First-principles data

| Formula | Symmetry | System | Method | Remark | Result | measured |
|---|---|---|---|---|---|---|
| tetragonal magnesium telluride | P4₂/mnm | pressurized to 2 GPa | PET-OMat-S (machine-learned potential) | - | mean atomic volume 33.9 Å^3/atom | MgTe (P63mc) at ambient pressure: volume = 32.42 Å³/atom (diffraction) |
| trigonal Pb₂SnSe₃ | P-3m1 | - | r2SCAN | doubtful: the gap is so narrow that the bands may be crossed or inverted | calculated direct gap Eg,dir 0.103 eV | Pb2SnSe3 (alloy, Fm-3m): band gap = 0.1 eV (film, doped, 2 K, infrared Landau-level magneto-spectroscopy) |
| SrNbNO2 | I4cm | - | r2SCAN | - | softest optical mode frequency at q = 0 (negative if unstable) 76.89 cm⁻¹ | - |
| ZrGeO4 | Cmmm | -1.5% biaxial strain in the (001) plane | GAM | - | mean atomic volume 11.3 Å^3/atom | unstrained ZrGeO4 (I41/a): volume = 10.41 Å³/atom (diffraction) |
| monoclinic Ge₂BiGaTe₅ | Cm | - | LDA | - | directional harmonic mean hole mass ⟨1/mh*⟩⁻¹ 0.298 m0 | - |
| TiAl4 | I4/mmm | - | PBEsol | - | mean density of states in a window of roughly ±0.2 eV centred on EF 0.497 states/eV per atom | - |
| FeSi2 | Fm-3m | +1% biaxial strain in the (111) plane | HSEsol | - | mean atomic volume 12.3 Å^3/atom | unstrained FeSi2 (P4/mmm): volume = 12.88 Å³/atom (diffraction) |
| trigonal Sr₂CoZnO₂Se₂ | P3m1 | -1% uniaxial deformation along [11-20] | HSE06 | not the ground state | average lateral strain 0.316 % | - |
| monoclinic Ga₂SSe₂ | Cm | - | HSEsol | - | calculated electronic band gap 1.48 eV | - |
| tetragonal TiRh₂Al₃ | P4/mmm | - | PET-OMat-S (machine-learned potential) | - | C44 105.8 GPa; Poisson's ratio νH in the Hill approximation 0.260; polycrystalline P-wave velocity 6.365 km s⁻¹; aggregate shear-wave velocity VS 3.626 km s⁻¹; θD from the mean sound velocity 492.1 K | - |
| tetragonal Rb₂ScCl₅ | P4/mmm | - | WC | doubtful | directional harmonic mean hole mass ⟨1/mh*⟩⁻¹ 1.528 m0 | - |
| orthorhombic La₂PtCu | Amm2 | (100) in-plane biaxial strain of -2.4% | HSE06 | - | softest optical mode frequency at q = 0 (negative if unstable) 69.30 cm⁻¹ | - |
| triclinic Cs₃GaF₆ | P-1 | - | r2SCAN | - | low-frequency dielectric constant 7.8 | - |
| tetragonal ZrPd₂Au | I4/mmm | pressurized to 5 GPa | OFR2 | - | mean density of states in a window of roughly ±0.2 eV centred on EF 0.319 states/eV per atom; mean Fermi velocity ⟨vF⟩ 5.973 10⁵ m/s | - |
| rhombohedral Cd₃Zn₄Se₇ | R3m | (0001) in-plane biaxial strain of +1% | MACE-MPA-0+D3(BJ) (machine-learned potential) | - | strain-induced change in total energy 1.494 meV atom⁻¹; mean in-plane stress (negative in compression) 0.931 GPa | - |
| Bi4Se3STe2 | Pm | - | r2SCAN | doubtful: it includes the strain energy of another functional's geometry | ΔH_mix relative to Bi₂Se₂Te (R-3m) and Bi₂S₂Te (R-3m) 0.397 meV atom⁻¹ | - |
| rhombohedral CuAuSn | R-3m | at the lattice parameters of CuInSn | PBEsol | - | mean density of states in a window of roughly ±0.2 eV centred on EF 0.390 states/eV per atom; ħω_p (directional average) 6.731 eV; basal-plane Drude plasma energy ħω_p 7.181 eV; c-axis Drude plasma frequency 5.724 eV; direction-averaged ρλ 11.03 10⁻¹⁶ Ω m²; resistivity–mean free path product in the basal plane 9.884 10⁻¹⁶ Ω m² | - |
| rhombohedral Hf₂PSe₂ | R-3m | - | BEEF-vdW | - | heat of formation -1.30 eV atom⁻¹ | - |
| Al2Se5 | I4/m | -2% uniaxial strain along [100] | PBEsol | - | low-frequency dielectric constant 20.0 | - |
| orthorhombic Ca₂ZnAl | Cmcm | - | r2SCAN+D3(BJ)-ATM | - | mean density of states in a window of roughly ±0.2 eV centred on EF 0.614 states/eV per atom | - |
| monoclinic CoAlSi | P2₁/m | pressurized to 6 GPa | HSE03 | - | mean density of states in a window of roughly ±0.2 eV centred on EF 0.373 states/eV per atom | - |
| monoclinic Cs₃RbCu₂P₂ | Pm | - | DD-r2SCANH | - | calculated electronic band gap 1.83 eV | - |
| monoclinic HZO | P2₁/m | at the lattice parameters of HfTiO₄ | sX-LDA | - | calculated electronic band gap 5.94 eV | - |
| orthorhombic Zr₃Ti₅N₄ | Imm2 | - | r2SCAN | - | average distance d_avg from Ti to the 3 nearest atoms 2.105 angstrom | - |
| trigonal CaZn₂P₂ | P-3m1 | +4.5% uniaxial deformation along [11-20] | PET-MAD-S 1.6 (machine-learned potential) | - | mean atomic volume 19.5 Å^3/atom | unstrained CaZn2P2 (P-3m1): volume = 19.31 Å³/atom (diffraction) |
| rhombohedral Al₃B₂P₅ | R3m | - | PBEsol | doubtful | low-frequency dielectric constant 11.0 | - |
| ZrV2N3 | R32 | on the lattice of ZrNb2N3 | optB88-vdW | - | net magnetization 0.15 μB per atom | - |
| trigonal ZrP₂O₆F₂ | P-3m1 | (0001) in-plane biaxial strain of +3% | r2SCAN+D3(BJ) | without LO-TO splitting | highest optical phonon frequency at Γ 1115 cm⁻¹ | - |
| trigonal Mo₄Si₂CN | P-3m1 | - | r2SCAN | - | mean density of states in a window of roughly ±0.2 eV centred on EF 0.796 states/eV per atom | - |
| hexagonal TiNiIn | P6₃/mmc | - | HSE06 | - | calculated electronic band gap 0.00 eV | - |
| cubic Pd₇Ga | Fm-3m | - | r2SCAN | - | mean atomic volume 14.8 Å^3/atom | - |
| Al2AsSb | R3m | +1% uniaxial strain along [11-20], other dimensions held | r2SCAN | - | strain-induced change in total energy 0.948 meV atom⁻¹; tension-positive uniaxial stress 1.157 GPa | - |